Within r2SCAN meta-GGA, LaPd (space group Cmcm) is found to have a crystallographic density Dx of 7.92 g/cm^3, an energy above the convex hull of competing phases of 19 meV per atom, a cohesive energy per atom of 4.84 eV per atom and a density of states at the Fermi level of 0.78 per eV per atom.
Within our DFT code (r2SCAN), GaP/Si₃Ge (ε = +2.2%, cation-first stacking, Ga–Si pairs) (remark: positive if it keeps its carrier in the second material) is found to have a valence band offset of 1.09 eV and a ΔECB of -0.143 eV.
NbS2 (space group P-6m2) was studied in optB86b-vdW, where its net magnetic moment μ equals 0.00 μB/atom.
Within r2SCAN meta-GGA, BaPoO₃ (space group P2₁/m) is found to have a crystallographic density Dx of 6.80 g/cm^3, an energy above the convex hull of competing phases of 24 meV per atom and a cohesive energy per atom of 4.47 eV per atom.
Within r2SCAN meta-GGA, LiCaBi (space group Pnma) is found to have a net magnetic moment μ of 0.00 μB/atom.
LiGaSnS4 (space group I-4) was studied in r2SCAN+rVV10, where its average volume per atom equals 22.8 Å³/atom.
Si: silicon with 1 Ga, 1 N and 2 H added, and 1 Si removed, structure bfc1d1 was studied in our DFT code (PBEsol), where its E_rel (start = 0) equals -3.12 eV.
VV⁰ in 3C-SiC with side Ge and back Sn at (+2, +2, +1)% strain was studied in VASP (PBE), where its zero-field splitting D equals 1416 MHz, its isotropic ¹³C hyperfine coupling constant A_iso at C1 equals 77.3 MHz and its ¹³C anisotropic hyperfine parameter b (C1 site) equals 20.1 MHz.
The (110) surface plane of Y₅Th₃Rh₈ (space group Pm3̄m) was studied in r2SCAN+rVV10, where its E_surf equals 1.31 J m⁻².
Within DFT (PBE), the (001) surface plane of Hf₂CuSb₃ (space group P4̄m2) is found to have an E_vac − EF of 4.53 eV.
The (0001) surface of CsAsO3 (space group R-3) was studied in HSE06, with the vacuum from r2SCAN+rVV10, where its ionisation energy calculated with HSE06 equals 3.92 eV and its electron affinity (EA) from the HSE06 hybrid functional equals -0.41 eV.
CdGa₂Se₂S₂ (space group Fmm2) was studied in HSE06+D3, where its calculated minimum direct band gap equals 2.09 eV, its crystallographic density Dx equals 4.86 g/cm^3 and its energy above the convex hull of competing phases equals 26 meV per atom.
Within r2SCAN meta-GGA, HoCuP₂ (space group P4/nmm) (remark: 4f levels left out) is found to have a calculated Eg of 0.00 eV.
Within r2SCAN meta-GGA, Tb2ThNi2 (space group P4/mbm) is found to have a crystallographic density Dx of 9.97 g/cm^3, an energy above the convex hull of competing phases of 49 meV per atom and a density of states at the Fermi level of 0.87 per eV per atom.
Within DFT (PBE), RhHg₂ (space group P4/mmm) is found to have a net magnetic moment μ of 0.00 μB/atom.
Measurements on ZnO (P63mc) find a volume of 11.90 Å³/atom (293 K, diffraction). Within r2SCAN meta-GGA, ZnO (zinc monoxide) (space group P4₂/mnm) is found to have an average volume per atom of 12.4 Å³/atom.
Within DFT (PBE), CaIrAl (space group Pnma) is found to have an average volume per atom of 19.6 Å³/atom.
Within BEEF-vdW, ThAl4 (space group Imma) is found to have an E_f of -0.30 eV per atom.
Within r2SCAN meta-GGA, the neutral point defect Vac_N in NiThN₂ (space group I4/mcm) (N-rich) is found to have a formation energy of 0.97 eV.
Within r2SCAN+rVV10, Li4Re4O7SF16 (space group Pm) is found to have a net magnetic moment μ of 0.00 μB/atom.
Hf₁₂Ti₉Mo₄Sn₁₅ (space group P3̄1m) was studied in DFT-LDA, where its average volume per atom equals 18.9 Å³/atom.
TiAs (titanium monoarsenide) (space group P6₃/mmc) was studied in r2SCAN meta-GGA, where its net magnetic moment μ equals 0.00 μB/atom.
Within RPBE, the (0001) surface plane of TiV₂Ru₅Ge₂ (space group R3̄m) is found to have a DFT-RPBE adsorption energy E_ads of N of -0.93 eV.
K₈(O₂)(PO₄)₂ (space group C2/m) was studied in r2SCAN meta-GGA, where its E_f equals -2.12 eV per atom.
Within the learned potential PET-MAD (on structures that it relaxed and DFT didn't), Ba₃Sr₂Nb₄O₁₅ (space group P3̄m1) (ion: Cu, by: interstitial) is found to have a MLIP-predicted Em(Cu_i) of 1.40 eV.
Within DFT (PBE), ScNb₄ (space group P4/nmm) is found to have an average volume per atom of 19.4 Å³/atom.
Within our DFT code (LDA), the TiN-gated HfO₂/SiO₂ (1.8 nm/0.7 nm) dielectric stack is found to have a gate-source threshold voltage of -0.399 V, a decimal logarithm of the gate-oxide leakage current density of -0.956 A/cm², a 2D carrier density in the channel of 18.1 10¹²/cm², an EWF of 3.81 eV and an interface separation work (W_sep) of 3.40 J m⁻².
Within our DFT code (PBEsol+U), a hole in corundum-structured Ga₂O₃ under strains of 0% and +3% is found to have a carrier self-trapping energy (Est) of 1.19 eV, a migration barrier of 0.586 eV and an optical detrapping energy of 3.13 eV.
L21 Co₂TaSn was studied in r2SCAN meta-GGA, where its E(lowest non-FM order) − E(FM) equals 44 meV per magnetic atom.
The (101̄2) surface plane of PbCdI₃ (space group P3̄1m) was studied in r2SCAN+rVV10, where its E_surf equals 0.04 J m⁻².
Within r2SCAN+rVV10, Yb₃Cu₂Te₄ (space group F4̄3m) is found to have an average volume per atom of 26.8 Å³/atom.
Experimentally, LiNH2 (I-4) has a volume of 8.15 Å³/atom (diffraction). alpha-lithamide was studied in r2SCAN+rVV10, where its average volume per atom equals 7.7 Å³/atom.